Computed values

DFT-LDA predicts that Au$_{4}$V (I4/m, No. 87) (biaxially strained by +2.4% in the (110) plane, cell otherwise fixed) has a density of states within about 0.2 eV of the Fermi level of 1.016 states/eV per atom, a spin polarisation near the Fermi level of 71.65 %, a largest spin moment on one atom of 1.909 μB, an energy relative to the unstrained cell of 21.04 meV/atom and a mean in-plane stress, positive in tension of 7.899 GPa. In experiments on unstrained Au4V (I4/m), the ordered moment is 1 μB (for V, pulsed-field magnetization).
DFT-LDA gives Co$_{2}$RuSi$_{6}$ (I4/mmm, No. 139) a density of states within about 0.2 eV of the Fermi level of 0.404 states/eV per atom.
r²SCAN gives AuIn$_{2}$Sb$_{3}$ (Imm2, No. 44) a density of states within about 0.2 eV of the Fermi level of 0.430 states/eV per atom, a shear modulus (Hill average) of 7.69 GPa, a Young's modulus (Hill average) of 21.88 GPa, a Poisson's ratio (Hill average) of 0.423, a longitudinal speed of sound in a polycrystal of 2.945 km/s and a transverse speed of sound in a polycrystal of 1.077 km/s.
GGA-PBEsol gives BiSe (Fm-3m) (at 1 GPa) a density of states within about 0.2 eV of the Fermi level of 0.696 states/eV per atom and a mean Fermi velocity of 10.11 10⁵ m/s.
GGA-PBE gives CoPtPdNi (Pmmm) a density of states within about 0.2 eV of the Fermi level of 1.413 states/eV per atom, a mean Fermi velocity of 2.729 10⁵ m/s, a spin polarisation near the Fermi level of -70.51 % and a largest spin moment on one atom of 2.018 μB.
DFT-LDA predicts that Cu$_{2}$YLaSb$_{4}$ (P4mm, No. 99) (uniaxial strain ∥ [100]: -2.4%) has a density of states within about 0.2 eV of the Fermi level of 0.279 states/eV per atom, an energy relative to the unstrained cell of 3.780 meV/atom and a uniaxial stress, positive in tension of -2.398 GPa.
BLYP predicts that Mg$_{2}$Co$_{3}$Fe$_{3}$C$_{2}$ (P4mm, No. 99) has a density of states within about 0.2 eV of the Fermi level of 0.675 states/eV per atom, a spin polarisation near the Fermi level of -70.06 % and a largest spin moment on one atom of 1.359 μB.
PBEsol+D3(BJ) gives GaIn$_{2}$BaNaP$_{4}$ (P-42m, No. 111) (remark: doubtful) a density of states within about 0.2 eV of the Fermi level of 0.054 states/eV per atom.